Simulation summary

At the r2SCAN level, MgCuPtAl (F-43m) shows a near-Fermi-level density of states (DOS, window half-width ≈ 0.2 eV) of 0.277 states/eV per atom, a mean magnitude of the group velocity on the Fermi surface of 11.20 10⁵ m/s, an unscreened plasma energy averaged over polarisation directions of 8.049 eV and an orientationally averaged ρλ figure of merit of 8.679 10⁻¹⁶ Ω m².
At the r²SCAN+rVV10 level, monoclinic WO3 (P2_1/c) (uniaxially strained by -2% along [100]) shows a volume of 12.6 Å^3/atom. In the lab, unstrained WO3 (P21/c) shows a volume of 13.22 Å³/atom (diffraction).
According to HSE06, Au5Al3 (P4/mmm) has a near-Fermi-level density of states (DOS, window half-width ≈ 0.2 eV) of 0.217 states/eV per atom.
At the MEAM (force field) level, B2 TiCo (Pm-3m) ([001]–[110] shear strain: +4.5%) shows a ΔE vs. the undeformed cell of 9.877 meV per atom and a τ of 5.644 GPa.
At the SevenNet-0+D3(BJ) (machine-learned potential) level, Pb3Zr2TiO9 (P3m1) shows a ΔHf of -2.47 eV atom⁻¹.
According to r2SCAN, Pb3Sn2S4Se (R3m) (+0.8% biaxial strain in the (0001) plane) has a ΔE vs. the undeformed cell of 0.580 meV per atom and a mean in-plane normal stress in the tension-positive convention of 0.537 GPa.
According to HSE06, Ba3OS2 (P-3m1) (uniaxially strained by +0.8% along [1-100]) has an a-axis length of 4.323 Å, a c-axis lattice parameter of 10.65 Å, a volumetric mass density of 4.770 g/cm3, a mean distance to the closest neighbouring atom of 3.008 Å, a smallest first-neighbour distance of sulfur of 3.143 Å and a longest S bond length in the first coordination shell of 3.150 Å.
At the PBEsol level, NbTi2SiC4 (P3m1) shows a lowest q = 0 optical phonon frequency ν_opt (minus sign if imaginary) of 88.13 1/cm.
According to PBEsol, NbCu3 (Pm-3m) has a ΔHf of 0.36 eV atom⁻¹.
According to WC, SnSi5Ge4 (Imm2) (remark: doubtful: it includes the strain energy of another functional's geometry) has a ΔHf of 0.06 eV atom⁻¹.
According to HSE06, Ga2Al2P3Sb (R3m) (+4.5% shear strain between [0001] and [1-100]) (remark: without LO-TO splitting) has an ω_max(Γ) of 452 1/cm.
According to vdW-DF-cx, CaMgSeS (Amm2) (ε = -3.6% along [010], all other strain components zero) has a theoretical VBM–CBM gap of 2.59 eV.
At the PBEsol level, ZnScAlSSe3 (P1) shows a Voigt–Reuss–Hill shear modulus of 12.25 GPa, a VRH Young's modulus of 32.76 GPa, a Hill-averaged Poisson ratio of 0.337, a polycrystalline P-wave velocity of 3.578 km/s and a transverse sound velocity vt of the polycrystalline aggregate of 1.775 km/s.
According to PET-OMAD-S (machine-learned potential), Cd4SSe2Te (Pmm2) has a ΔHf of -0.52 eV atom⁻¹.
According to rVV10, ordered Sn0.5Ge0.5O (P4/nmm) (ε = +2% along [100], all other strain components zero) (remark: without LO-TO splitting) has an ω_max(Γ) of 495 1/cm.
According to PBEsol, Pd5Pt (P4/mmm) (remark: without LO-TO splitting) has an ω_max(Γ) of 224 1/cm.
According to SevenNet-l3i5 (machine-learned potential), BaInGa2Ge (Imm2) has a volume of 25.3 Å^3/atom.
According to PET-OMat-S (machine-learned potential), Y3As2Bi (P-3m1) has a Voigt–Reuss–Hill shear modulus of 37.34 GPa, a VRH Young's modulus of 94.05 GPa, an elastic stiffness constant C11 of 108.4 GPa, an elastic stiffness constant C12 of 36.01 GPa, an elastic stiffness constant C13 of 48.07 GPa and an elastic stiffness constant C33 of 105.2 GPa.
At the r²SCAN+D3(BJ) level, NbTeS4 (C2/m) shows a near-Fermi-level density of states (DOS, window half-width ≈ 0.4 eV) of 0.492 states/eV per atom and a highest zone-center phonon frequency of the computed cell of 322.0 1/cm.
At the AM05 level, ordered ZnS0.25Se0.75 (P-43m) (pressure: 4 GPa) shows a volume of 21.1 Å^3/atom.
According to PBEsol, Cs2TeCl4IBr (I4mm) has a polycrystalline P-wave velocity of 2.169 km/s, a transverse sound velocity vt of the polycrystalline aggregate of 1.221 km/s and a Debye temperature derived from elastic moduli of 124.1 K.
At the BEEF-vdW level, Na2SnZrSe4 (P2/m) shows a volume of 25.7 Å^3/atom.
At the r²SCAN+rVV10 level, ScZrRuCu (P4mm) (remark: doubtful) shows a mean magnitude of the group velocity on the Fermi surface of 4.087 10⁵ m/s.
At the r²SCAN+SOC level, MgHf2B6 (P6/mmm) shows a ΔHf of -0.75 eV atom⁻¹.
According to PBEsol, TiAgAl (Immm) has a near-Fermi-level density of states (DOS, window half-width ≈ 0.2 eV) of 0.906 states/eV per atom, a Voigt–Reuss–Hill shear modulus of 56.10 GPa, a VRH Young's modulus of 145.9 GPa, an unscreened plasma energy averaged over polarisation directions of 3.804 eV, an orientationally averaged ρλ figure of merit of 11.20 10⁻¹⁶ Ω m² and a Hill-averaged Poisson ratio of 0.301.
According to r²SCAN+rVV10, AlB2N3 (Cm) (pressure: 5 GPa) has a longest B bond length in the first coordination shell of 1.477 Å and a volume change of -2.540 %.
At the PBEsol level, Zr2PdSi2 (P4/mbm) shows a ΔHf of -1.01 eV atom⁻¹.
According to LDA, GaAlSSe2 (Cc) (biaxially strained by -4.5% in the (001) plane) has a volume of 21.0 Å^3/atom.
At the HSE06 level, AuAs (I4/mmm) (remark: doubtful: it includes the strain energy of another functional's geometry) shows a ΔHf of 0.13 eV atom⁻¹.
At the sX-LDA level, SnZnSe2 (Pmmn) shows a reflectance at 589 nm of 44.45 %, an optical constant n at 589 nm of 4.657, an optical constant n at 193 nm of 1.788 and an optical extinction coefficient at a wavelength of 193 nm of 1.856.
At the HSE06 level, BaMg2Se3 (Immm) shows a volume of 26.4 Å^3/atom.
At the BEEF-vdW level, Tl2ZnSiTe4 (I-42m) shows a compression modulus of 21 GPa.